First-principles data

Q: What does r2SCAN+SOC give for the Ge_Sc defect in B1 scandium monosulphide (1 in 16) (remark: doubtful: it includes the strain energy of another functional's geometry)?
A: The energy of substitution is 4.55 eV.

Q: What does HSE06+D3 give for Hf₂PtSe₄TeS in Cm?
A: The ρ_calc is 7.795 g cm⁻³, the average nearest-neighbor distance ⟨dNN⟩ is 2.551 Å, the a is 18.78 Å, the cell parameter along the b axis is 3.746 Å, the c lattice constant is 6.225 Å and the conventional unit cell angle β is 90.95 degrees.

Task: estimate the DFT-r2SCAN result for the Br_Cl defect in americium(III) oxychloride (AmOCl) in P4/nmm (1 in 8) (remark: doubtful: the cell isn't fully relaxed).
Answer: DOS within ~0.4 eV of EF 0.760 states/eV per atom, spin polarization near the Fermi level 100 %, net μ_spin per cell 48 μB and largest atomic spin magnetic moment 5.448 μB

Task: estimate the MVS result for RhNi₄ in I4/m.
Answer: spin polarization near the Fermi level -76.68 % and largest atomic spin magnetic moment 0.871 μB

Q: What does DFT-r2SCAN give for CuAsO₄ in I4₁md?
A: The V/N is 9.5 Å^3/atom.

In the lab, BaCuBi (P63/mmc) shows a = 4.726, c = 9.438 Å (diffraction).
Task: estimate the DFT-r2SCAN result for BaCuBi in P63/mmc.
Answer: a 4.721 Å and c lattice constant 9.605 Å

Task: estimate the r2SCAN+rVV10 result for TiMo₂S₃Se₃ in Cm.
Answer: calculated energy band gap 0.27 eV

Task: estimate the DFT-r2SCAN result for a (100)-oriented film of CaMn₂NP (about 7 Å thick (on the ordered crystal's own axes), with Ni for the outermost Mn).
Answer: DOS within ~0.2 eV of EF 0.570 states/eV per atom, spin polarization near the Fermi level -15.50 % and largest atomic spin magnetic moment 1.728 μB

Q: What does GW (G₀W₀@r2SCAN) give for the Se_S defect (next to 1 Ag, 1 Ga and 2 Zn) in AgZnGaS₃ in Cm (1 in 18)?
A: The calculated largest gap near EF is 1.965 eV and the calculated energy separation between the highest filled and lowest empty states is 1.965 eV.

Q: What does vdW-DF-C09 give for the (11-20) surface of MnFe2Co in P-6m2 (4.9 Å film) (remark: doubtful: it includes the strain energy of another functional's geometry)?
A: The surface formation energy is 3.79 J/m².

Task: estimate the r2SCAN+rVV10 result for Si8SeS3 in Cm.
Answer: compression modulus 40 GPa

Q: What does PET-MAD-S 1.6 (machine-learned potential) give for Ti12SnPb3 in Imm2?
A: The V/N is 18.5 Å^3/atom.